Simulation summary

Compound  Symmetry  Case  Theory  Remark  Result  lab value
AuCu$_{2}$Sn$_{3}$  P$\bar{3}$m1  -  SG4  -  density of states within about 0.4 eV of the Fermi energy 0.327 states/eV per atom  -
silicon-III  -  (110)-oriented surface, 9.3 Å slab, dangling bonds saturated with H  hybrid DFT (HSE06)  -  valence band maximum below the vacuum level 4.8 eV  -
ScPS4  -  sheet  hybrid DFT (HSE06)  -  valence band maximum below the vacuum level 7.2 eV  -
magnesium orthovanadate  Cmce  Pt incorporated on the Mg sublattice (Pt$_\text{Mg}$) (site 1 of 2), 1 out of 6  HISS  doubtful  computed largest E$_{g}$ near the Fermi energy 2.207 eV  undoped Mg3V2O8 (Cmce): optical gap 3.85 eV (fundamental absorption boundary, optical absorption)
Fr5Br2I3  C2/m  (110) surface, 20.3 Å film  DFT-PBEsol  -  specific surface energy 0.2 J m⁻²  -
CsRbPb$_{2}$Bi$_{2}$  Imm2  (010)-oriented surface, film thickness 10.5 Å  DFT (r2SCAN)  -  computed E$_{gap}$ 0.5 eV  -
BaCu$_{2}$Se$_{2}$  Pnma  (001)-oriented surface, film thickness 10.6 Å  DFT-PBEsol  -  computed smallest valence-to-conduction band gap at the same k-point 0.761 eV  bulk BaCu2Se2 (Pnma): band gap 1.8 eV (powder, 295 K, diffuse reflectance)
CaPtAuAl$_{2}$  Fmm2  -  DFT-PBEsol  -  volume 19 A^3/atom  -